Calculated properties

Calculations on Pb4SnSeTe4 (space group C2/m) (uniaxially strained by +2% along [001]) with GFN1-xTB (tight binding) yield a cell volume per atom of 28 Å³/atom.
Calculations on rock-salt YS (space group Fm-3m) with DFT (PBEsol) yield a D(E) averaged from about 0.4 eV below to about 0.4 eV above E_F of 0.419 states/eV per atom, a G_Hill of 47.58 GPa, a Young's modulus E in the Hill approximation of 123.9 GPa, a C11 of 265.2 GPa, a C12 of 24.23 GPa and a C44 of 22.57 GPa. In experiments on it, the shear modulus is 48.88 GPa (single crystal, isotropic average of ultrasonic single-crystal elastic constants), the Young's modulus is 125.5 GPa (single crystal, isotropic average of ultrasonic single-crystal elastic constants), the C11 is 250 GPa, the C12 is 20 GPa and the C44 is 30 GPa.
Calculations on SrLa2O4 (space group C2/m) with HISS+SOC yield a calculated electronic band gap of 4.1 eV.
Calculations on Zn2HgCd3Te6 (space group Cm) ((100) biaxial strain, ε = +3%) with DFT (r2SCAN) (remark: without LO-TO splitting) yield a top zone-centre optical mode of 168 cm-1.
Calculations on ZrBaN2 (space group P4/nmm) (under 8 GPa) with DFT (r2SCAN) (remark: without LO-TO splitting) yield a top zone-centre optical mode of 751 cm-1.
With hybrid DFT (HSE06), we obtain for Bi2Mg2S4IBr (space group Cm) a K_0 of 35 GPa.
With TASK, we obtain for Mg6GeO8 (space group Fm-3m) a m_e* of 0.44 m_e.
With r²SCAN+D3(BJ), we obtain for ZnMg2I6 (space group C2/m) a calculated direct gap E_g,dir of 2.935 eV.
With DFT (PBEsol), we obtain for Pd2PtHf (space group P4/mmm) a D(E) averaged from about 0.2 eV below to about 0.2 eV above E_F of 0.192 states/eV per atom, a ⟨v_F⟩ of 3.337 10⁵ m/s, a G_Hill of 106.9 GPa, a Young's modulus E in the Hill approximation of 276.4 GPa, a C11 of 335.1 GPa and a C12 of 176.2 GPa.
Calculations on Ga2ZnSe4 (space group P-42m) with PET-OMat-S (machine-learned potential) yield a cell volume per atom of 25 Å³/atom.
Calculations on monoclinic HfO2 (space group P21/c) (+3% uniaxial strain along [001], other dimensions held) with hybrid DFT (HSE06) yield a calculated electronic band gap of 5.7 eV. In the lab, unstrained HfO2 (monoclinic, P21/c) shows a band gap of 5.7 eV.
Calculations on Al2CuAuSe4 (space group I-4) with CAM-B3LYP yield a calculated direct gap E_g,dir of 4.436 eV.
Calculations on MnRh2In (space group R-3m) with WC yield a D(E) averaged from about 0.4 eV below to about 0.4 eV above E_F of 0.555 states/eV per atom and a maximum site-projected spin moment of 3.764 μ_B.
With DFT (PBEsol), we obtain for CaMgF4 (space group I41/a) a lowest optical-branch frequency at the BZ center (negative for an imaginary mode) of 60.53 cm-1, an ε_∞ (isotropic average) of 2.201, a long-wavelength index of refraction (isotropic average) of 1.484 and an optical anisotropy Δn (n_e − n_o) of 0.003.
Calculations on CdMgTeS (space group Cm) with r²SCAN+D3(BJ) (remark: doubtful: it includes the strain energy of another functional's geometry) yield an enthalpy of formation of -1.0 eV atom⁻¹.
Calculations on Ti2Ag (space group I4/mmm) (-0.5% uniaxial strain along [001]) with TM yield a D(E) averaged from about 0.2 eV below to about 0.2 eV above E_F of 0.607 states/eV per atom and a ⟨v_F⟩ of 3.536 10⁵ m/s.
With DFT (r2SCAN), we obtain for ordered In0.5Al0.5N (space group Pmc21) ((010) biaxial strain, ε = -2.4%) a maximum distance from In to its first-shell neighbors of 2.163 Å and a strain along the (010) plane normal of 1.872 %.
With BEEF-vdW, we obtain for SnAu2Ba2 (space group C2/m) a D(E) averaged from about 0.4 eV below to about 0.4 eV above E_F of 0.444 states/eV per atom.
With PBEsol+D3(BJ), we obtain for Ca3SiO (space group Imma) an enthalpy of formation of -1.7 eV atom⁻¹.
Calculations on ScCsS2 (space group P63/mmc) (uniaxially strained by -4.5% along [1-100]) with rVV10 (remark: without LO-TO splitting) yield a top zone-centre optical mode of 361 cm-1.
Calculations on LiAuSrSi2 (space group I-4m2) with DFT (PBEsol) yield a ρ_0λ within the basal plane of 17.50 10⁻¹⁶ Ω m², a ρ_0λ along c of 13.13 10⁻¹⁶ Ω m², a polycrystalline Poisson's ratio ν (Hill average) of 0.225, a v_L (polycrystal) of 4.779 km s⁻¹, a polycrystalline transverse sound velocity of 2.846 km s⁻¹ and a θ_D from elastic constants of 352.4 K.
Calculations on SrLi2SiO4 (space group I-42m) with GW (G0W0 from r²SCAN) yield a calculated electronic band gap of 7.8 eV.
Calculations on Sn4Ge2SeS5 (space group Cm) with DFT (LDA) (remark: doubtful: it includes the strain energy of another functional's geometry) yield an enthalpy of formation of -0.4 eV atom⁻¹.
Calculations on GaPt2Sc (space group I-4m2) with hybrid DFT (HSE06) yield a cell volume per atom of 16 Å³/atom.